Computed values

Task: estimate the PBE result for Co4Ge7Si in C2 (-1.5% uniaxial strain along [100]).
Answer: lattice constant a 10.68 Å, lattice constant b 5.663 Å, lattice constant c 5.662 Å, density 7.491 g/cm³, mean distance to the nearest neighbour 2.436 Å and shortest distance from Si to its first shell of neighbours 2.408 Å

Task: estimate the LDA result for CoNi3Si8 in No. 123.
Answer: density of states within about 0.4 eV of the Fermi level 0.222 states/eV per atom

Task: estimate the WC result for ordered Sn0.25Si0.75O2 in No. 65 (-2.4% uniaxial strain along [001]).
Answer: calculated smallest direct gap 3.920 eV

Task: estimate the PBEsol result for Cd3SiO5 in No. 129 (-0.5% biaxial strain in the (001) plane).
Answer: lattice constant a 6.783 Å, lattice constant c 5.051 Å, density 6.365 g/cm³, mean distance to the nearest neighbour 1.901 Å, shortest distance from Cd to its first shell of neighbours 2.138 Å and longest distance from Cd to its first shell of neighbours 2.456 Å
In the lab, unstrained Cd3SiO5 (P4/nmm) shows a = 6.835, c = 4.954 Å (X-ray diffraction).